Calculated properties

trigonal Ti2VSnSe8 (P3m1, trigonal) was studied in r²SCAN+rVV10 (remark: doubtful: it includes the strain energy of another functional's geometry), where its formation energy per atom equals -0.93 eV/atom.
WNi2 (Cmcm) (-1% biaxial strain in the (001) plane) was studied in r²SCAN, where its d_max from W to its first coordination shell equals 2.591 Å and its lattice strain perpendicular to the (001) planes equals 0.666 %.
Within GFN1-xTB (tight binding), rhombohedral InGa4Al2N7 (R3m, rhombohedral) is found to have an atomic volume of 13.4 Å³ per atom.
tetragonal Ba2InSbO6 (P4/mmm, tetragonal) was studied in HSE12s, where its calculated band gap equals 1.28 eV.
Within HSE06, tetragonal Ti5WMn4 (P4/mmm, tetragonal) (at 4 GPa) is found to have a mean density of states in a window of roughly ±0.2 eV centred on E_F of 0.643 states/eV per atom.
Within OFR2, hexagonal TiN (P-6m2, hexagonal) (with the lattice vectors of MoN) is found to have a calculated band gap of 0.00 eV. Measurements on unstrained TiN (rock-salt (B1), Fm-3m) find a band gap of 0 eV (a metal, no gap).
tetragonal AgPd5Cd2 (I4/mmm, tetragonal) was studied in LDA (remark: doubtful: it includes the strain energy of another functional's geometry), where its formation energy per atom equals -0.21 eV/atom.
Chevrel-phase Mo3Te4 was studied in LDA (remark: doubtful: it includes the strain energy of another functional's geometry), where its formation energy per atom equals -0.18 eV/atom.
tetragonal MgSc2Ge2 (P4/mbm, tetragonal) (sheared by +2.25% between the [001] and [110] axes) was studied in r²SCAN, where its mean density of states in a window of roughly ±0.2 eV centred on E_F equals 0.282 states/eV per atom, its energy relative to the unstrained structure equals 2.440 meV per atom and its τ_shear equals 1.802 GPa.
Within LDA, orthorhombic CTe2 (Pbcn, orthorhombic) (+1.6% biaxial (001) strain at constant perpendicular cell length) is found to have an electron effective mass of 0.72 m_0.
H4PdO2I2 (Pmna) (at 2.5 GPa) was studied in r²SCAN+rVV10, where its E_onset (α = 10 μm⁻¹) equals 0.994 eV, its reflectance R at λ = 589 nm equals 24.45 %, its optical constant n at 589 nm equals 2.720, its imaginary refractive index (589 nm) equals 0.750, its optical constant n at 193 nm equals 2.298 and its imaginary refractive index (193 nm) equals 0.757.
rhombohedral Ag2InBiI6 (R3, rhombohedral) was studied in PBEsol, where its Debye temperature (elastic) equals 88.42 K.
Within MACE-MPA-0 (machine-learned potential), tetragonal Pd12AuSn3 (P4/mmm, tetragonal) is found to have an atomic volume of 16.5 Å³ per atom.
Within r²SCAN, orthorhombic Ti2N2S (Cmc2_1, orthorhombic) (uniaxial strain ∥ [001]: -2%) is found to have a static dielectric constant κ of 14.2.
CoNi7 (I4/mmm) was studied in PBEsol+DMFT, where its largest local d moment surviving at long times in the paramagnet equals 1.331 Bohr magnetons, its max. d-shell μ_inst equals 1.767 Bohr magnetons and its ratio of the quasiparticle effective mass to the band mass equals 2.513.
Within LDA, Ni3Se4 (Fd-3m) (+1% biaxial strain in the (001) plane) is found to have a mean density of states in a window of roughly ±0.4 eV centred on E_F of 0.663 states/eV per atom.
Cu4O3 (I41/amd) was studied in HSE06 (remark: doubtful), where its calculated band gap equals 1.82 eV. In the lab, Cu4O3 (I41/amd) shows an optical gap of 1.37 eV (the onset of strong absorption, above a weaker tail, at room temperature, by optical absorption, on a film).
Within r²SCAN+SOC, Ti2ZrRuN4 (P-6m2) is found to have a mean density of states in a window of roughly ±0.2 eV centred on E_F of 0.723 states/eV per atom.
Within r²SCAN, Ba2PbWO6 (C2/m) is found to have a polycrystalline shear modulus in the Voigt-Reuss-Hill approximation of 29.83 GPa, an aggregate Young's modulus Y (VRH) of 82.16 GPa, a Poisson's ratio (Hill) of 0.377, a longitudinal acoustic velocity (polycrystalline average) of 4.397 km s⁻¹ and an isotropic aggregate V_S of 1.954 km s⁻¹.
rhombohedral Pd3Se2 (R32, rhombohedral) was studied in optB86b-vdW, where its formation energy per atom equals -0.24 eV/atom.
triclinic C15H15N3O2 (P-1, triclinic) (at 1 GPa) was studied in vdW-DF2 (remark: doubtful), where its electron effective mass equals 3.76 m_0.
trigonal In7GaTe3Se5 (P3m1, trigonal) (at 4.5 GPa) was studied in HSE06+D3, where its calculated band gap equals 0.85 eV.
Within PBEsol, cubic Cs2LiAlH6 (Fm-3m, cubic) is found to have an electron effective mass of 0.44 m_0.
Within r²SCAN, cubic S (Pm-3m, cubic) is found to have a mean density of states in a window of roughly ±0.2 eV centred on E_F of 0.436 states/eV per atom.